At the PBEsol level, Al2PtTi (space group P4/mmm) shows a cell volume per atom of 15.0 Å3/atom. At the PBEsol level, AgW2 (space group Fmmm) shows a cell volume per atom of 16.0 Å3/atom. According to N12, Al3InAsBi3 (space group Pmm2) has a cell volume per atom of 30.9 Å3/atom. At the r2SCAN+D3(BJ) level, Cu2AgAsTe4 (space group I-42m) shows a cell volume per atom of 27.5 Å3/atom. At the LDA level, 4H-tin disulfide (space group P63mc) shows a cell volume per atom of 21.9 Å3/atom. At the BEEF-vdW level, oxygen (space group C2/m) shows a cell volume per atom of 13.3 Å3/atom. At the HISS level, LiSbAs2 (space group I-42d) shows a cell volume per atom of 26.0 Å3/atom. At the r2SCAN+SOC level, AlSc2Na3Sb3H3 (space group R3) shows a cell volume per atom of 22.4 Å3/atom. According to HSE06, ZnMgSi2As4 (space group Pc) has a cell volume per atom of 22.6 Å3/atom. At the r²SCAN level, Mo2Ta2CN3 (space group Pm) shows a cell volume per atom of 10.5 Å3/atom. According to PET-OMAD-S (machine-learned potential), GaInCu2S4 (space group I-4) has a cell volume per atom of 19.5 Å3/atom. At the LDA level, GaCdAgSe3 (space group Cm) shows a cell volume per atom of 25.1 Å3/atom. In the lab, Br (Cmce) shows a volume of 31.89 Å³/atom (5 K, diffraction). At the HSE06+D3 level, bromine (space group R-3m) shows a cell volume per atom of 40.2 Å3/atom. According to HSE06, In5As2Sb3 (space group Imm2) (ε_biax = -1.5% in the (001) plane) has a cell volume per atom of 31.8 Å3/atom. At the PBEsol level, TiNbNi2Zn2 (space group P-3m1) (at 20 GPa) shows a cell volume per atom of 11.9 Å3/atom. According to HSE06, Sn5GeSi3C3 (space group Cm) has a cell volume per atom of 20.3 Å3/atom. According to r2SCAN+SOC, InSi2 (space group R-3m) has a cell volume per atom of 21.2 Å3/atom. According to r2SCAN+D3(BJ)-ATM, RuVSi (space group I4mm) has a cell volume per atom of 12.6 Å3/atom. According to r²SCAN, CuMgP (space group P63mc) has a cell volume per atom of 14.8 Å3/atom. According to PET-OMat-S (machine-learned potential), MoBiN3 (space group Cmcm) (ε_biax = -1% in the (001) plane) has a cell volume per atom of 14.5 Å3/atom. According to r²SCAN, Hf4SrBa3O12 (space group Amm2) has a cell volume per atom of 14.4 Å3/atom. Experimentally, unstrained Co3Ta (Pm-3m) has a volume of 12.36 Å³/atom (diffraction). At the PET-MAD-S 1.6 (machine-learned potential) level, L12 Co3Ta (space group Pm-3m) (ε_biax = -0.75% in the (001) plane) shows a cell volume per atom of 11.6 Å3/atom. According to PBEsol, PbAsO2I (space group Cmcm) has a cell volume per atom of 20.4 Å3/atom. When PdTi2 (I4/mmm) is measured, the volume is 16.00 Å³/atom (diffraction). At the LDA level, C11b PdTi2 shows a cell volume per atom of 15.1 Å3/atom. When SbSBr (Pnma) at ambient pressure is measured, the volume is 26.75 Å³/atom (diffraction). At the vdW-DF2 level, SbSBr (space group C2/m) (at 2 GPa) shows a cell volume per atom of 28.3 Å3/atom. According to PBEsol, Ag2TeI4 (space group I4/m) (ε_biax = +0.8% in the (100) plane) has a cell volume per atom of 35.0 Å3/atom. According to r2SCAN+SOC, ZrNbRu (space group I4mm) has a cell volume per atom of 17.7 Å3/atom. According to PET-MAD-S 1.6 (machine-learned potential), Cu2Y2Sn2As3P (space group Cm) has a cell volume per atom of 22.8 Å3/atom. At the HSE06 level, InScSe2 (space group P63/mmc) (ε_biax = -1% in the (0001) plane) shows a cell volume per atom of 25.1 Å3/atom. At the PET-MAD-S 1.6 (machine-learned potential) level, Hg2Li2RbCsSe4 (space group Cmm2) shows a cell volume per atom of 30.0 Å3/atom. At the HSE06 level, InSc3O6 (space group P-3m1) shows a cell volume per atom of 12.5 Å3/atom. At the r²SCAN level, MoBaAsO6 (space group P312) shows a cell volume per atom of 14.5 Å3/atom.